| crystal | space group | system | theory | mean atomic volume [Å³/atom] | experiment |
|---|---|---|---|---|---|
| CoCuSn₂ | P3̄m1 | - | DFT (PBEsol) | 17.3 | - |
| cubic perovskite potassium tantalum oxide | - | -2% uniaxial deformation along [111] | rev-vdW-DF2 | 12.6 | unstrained KTaO3 (Pm-3m): volume = 12.69 Å³/atom (298 K, diffraction) |
| MgHgGe2As4 | I-4 | -2.4% uniaxial strain along [001] | r2SCANh | 24.6 | - |
| SnSiGe₂ | R3m | -3% biaxial strain parallel to (0001) | DFT (PBEsol) | 23.6 | - |
| Au3Li | P4/mmm | - | HISS | 16.4 | Au3Li (Pm-3m): volume = 15.68 Å³/atom (diffraction) |
| RuCoPbO₆ | P312 | - | DFT (PBEsol) | 12.1 | - |
| ScBiO4 | P2/c | - | r2SCAN meta-GGA | 12.6 | - |
| MnP-type palladium monosilicide | Pnma | -1.2% uniaxial deformation along [001] | DFT (PBEsol) | 14.5 | unstrained PdSi (Pnma): volume = 14.51 Å³/atom (diffraction) |